Simulation summary

According to PET-MAD-S 1.6 (machine-learned potential), fluorite CaF<sub>2</sub> has a mean atomic volume of 13.5 Å³/atom. As measured, it has a volume of 13.59 Å³/atom (298 K, diffraction).

According to DFT-PBE, N1 Ru1 W1 (space group P4/nmm) has a DOS near E<sub>F</sub> (about ±0.2 eV) of 0.709 states/eV per atom.

At the DFT-PBEsol level, ZrCoP (space group F-43m) shows an elastic stiffness constant C<sub>44</sub> of 81.59 GPa, a Poisson's ratio (Voigt–Reuss–Hill average) of 0.291, a polycrystalline longitudinal sound velocity of 6.716 km/s, a v<sub>t</sub> (polycrystal) of 3.648 km/s and an elastic-constant Debye temperature T<sub>D</sub> of 491.9 K.

At the DFT-r2SCAN level, GaAlP2 (space group P-4m2) shows a mean atomic volume of 20.4 Å³/atom.

At the DFT-PBEsol level, bcc V shows a mean atomic volume of 13.0 Å³/atom. Experiment gives V (Im-3m) a volume of 13.86 Å³/atom (diffraction).

According to DFT (LDA), Ga1 In2 P3 (space group P-3m1) has a mean atomic volume of 18.9 Å³/atom.

At the DFT-PBEsol level, wurtzite BP (space group P6<sub>3</sub>mc) (pressurized to 4 GPa) (remark: without LO-TO splitting) shows a highest optical phonon frequency at Γ of 826 cm-1. As measured, BP (zinc blende, F-43m) at ambient pressure has a highest zone-centre phonon of 794 cm⁻¹ (300 K, Raman scattering).

According to DFT-PBEsol, L10 NiCu has a K<sub>0</sub> of 205 GPa.

According to WC, Cu1 Ni2 Si1 (space group Fm-3m) (in the unit cell of LiNi<sub>2</sub>Si) has a magnetic moment per atom of 0.00 μB per atom.

At the optB86b-vdW level, Ga2 Y1 (space group P6/mmm) (under biaxial strain of -0.75% in the (11-20) plane) (remark: doubtful: the average over energy may be far from the value at the Fermi level itself, and can even change the other way) shows a DOS near E<sub>F</sub> (about ±0.2 eV) of 0.413 states/eV per atom.

According to DFT-PBEsol, SiGe (space group P-6m2) has a mean atomic volume of 21.2 Å³/atom.

At the BLYP level, rutile-type IrO<sub>2</sub> shows a DOS near E<sub>F</sub> (about ±0.2 eV) of 0.555 states/eV per atom.

At the PET-MAD-S 1.6+D3(BJ) (machine-learned potential) level, Al1 N1 (under biaxial strain of +1% in the (0001) plane) shows a ΔE vs. the undeformed cell of 2.818 meV per atom and an average in-plane stress (tensile positive) of 4.297 GPa.

At the DFT-PBEsol level, B2 CsBr (pressurized to 2 GPa) shows an electron effective mass m* of 0.49 m_0.

At the DFT-PBEsol level, Al1 As1 B1 N1 (space group R3m) shows a mean atomic volume of 12.4 Å³/atom.

At the DFT (LDA) level, N2 Ti1 W1 (space group P-6m2) shows a ΔH<sub>f</sub> of -1.70 eV per atom.

At the HSE06@PBE level, antifluorite Li<sub>2</sub>O (under biaxial strain of +1.2% in the (111) plane) shows a computed E<sub>g</sub>^dir of 6.930 eV.

According to PET-MAD-S 1.6 (machine-learned potential), C3 Ta2 Zr1 (space group P-3m1) has a ΔH<sub>f</sub> of -0.86 eV per atom.

At the DFT-PBEsol level, zinc-blende GaSb (space group F-43m) shows a mean atomic volume of 28.5 Å³/atom.

According to DFT-r2SCAN, C1 N2 Nb2 Ta1 (space group P-6m2) has a K<sub>0</sub> of 318 GPa.

According to DFT-PBEsol, dolomite (CaMgC<sub>2</sub>O<sub>6</sub>) (pressurized to 3 GPa) has a cell parameter a of 4.790 Å, a unit-cell parameter c of 15.56 Å, a ρ of 2.971 g/cm^3, a nearest-neighbor distance averaged over all atoms of 1.472 Å, a smallest first-neighbour distance of calcium of 2.341 Å and a d<sub>max</sub> from Ca to its first coordination shell of 2.341 Å. Experimentally, CaMgC2O6 (dolomite, R-3) at ambient pressure has a = 4.804, c = 16.006 Å (ordered, untreated) and a density of 2.872 g/cm³ (given as specific gravity).

At the DFT-PBEsol level, Ga1 P1 (under biaxial strain of -1.5% in the (001) plane) shows an electron effective mass m* of 0.31 m_0. As measured, Ga1 P1 (F-43m) has an electron mass of 0.25 m_e (n-type, cyclotron mass, B along [100], pulsed-field cyclotron resonance).

According to DFT-PBEsol, half-Heusler TiCoSb (+2.4% biaxial strain in (001), no Poisson relaxation) has a nearest-neighbor distance averaged over all atoms of 2.559 Å, a smallest first-neighbour distance of antimony of 2.559 Å and a d<sub>max</sub> from Sb to its first coordination shell of 2.559 Å.

According to PBE0@PBE, Hf1 Se4 Si1 (space group I4<sub>1</sub>/amd) has a computed E<sub>g</sub>^dir of 2.502 eV.

According to DFT-PBEsol, gamma-CuTi-type ZrAg (pressurized to 9 GPa) has a cell parameter a of 3.375 Å, a unit-cell parameter c of 6.380 Å, a ρ of 9.096 g/cm^3, a nearest-neighbor distance averaged over all atoms of 2.818 Å, a smallest first-neighbour distance of zirconium of 2.845 Å and a d<sub>max</sub> from Zr to its first coordination shell of 3.384 Å. Measurements on ZrAg (TiCu type (B11), P4/nmm) at ambient pressure find a = 3.47 Å.

At the PET-OMAD-S+D3(BJ) (machine-learned potential) level, beta-cristobalite SiO2 (space group I-42d) (+1% uniaxial strain along [001]) shows a ΔE vs. the undeformed cell of 0.337 meV per atom and a uniaxial normal stress (compression negative) of 0.747 GPa.

According to HSE06@PBE, CaSiO3 (space group R-3c) has a computed E<sub>g</sub> of 5.46 eV.

According to DFT-PBEsol, F1 O3 Rb1 (space group R3m) has a lowest zone-center optical phonon frequency (negative if imaginary) of -162.2 cm-1, an average ε<sub>∞</sub> of 2.612, a static refractive index n(0) averaged over directions of 1.616 and an extraordinary minus ordinary refractive index of -0.367.

According to MACE-MPA-0+D3(BJ) (machine-learned potential), Al3BN2P2 (space group P-4m2) (+2.4% uniaxial strain along [001]) has a ΔE vs. the undeformed cell of 2.919 meV per atom and a uniaxial normal stress (compression negative) of 3.201 GPa.

According to DFT-PBEsol, Al1 As1 (uniaxial strain ε = +0.8% along [001]) has a ρ of 3.682 g/cm^3, a nearest-neighbor distance averaged over all atoms of 2.462 Å, a smallest first-neighbour distance of arsenic of 2.462 Å, a d<sub>max</sub> from As to its first coordination shell of 2.462 Å and a mean ε<sub>trans</sub> of -0.265 %. In experiments on unstrained Al1 As1 (zincblende, F-43m), the density is 3.76 g/cm³.

At the DFT-PBEsol level, K4CdP2 (space group R-3m) shows a ΔH<sub>f</sub> of -0.34 eV per atom.

According to DFT-PBEsol, Cu2 Sc1 Si2 (space group I4/mmm) has an elastic stiffness constant C<sub>33</sub> of 246.3 GPa, an elastic stiffness constant C<sub>44</sub> of 87.12 GPa, a Poisson's ratio (Voigt–Reuss–Hill average) of 0.270, a polycrystalline longitudinal sound velocity of 6.591 km/s, a v<sub>t</sub> (polycrystal) of 3.700 km/s and an elastic-constant Debye temperature T<sub>D</sub> of 505.2 K.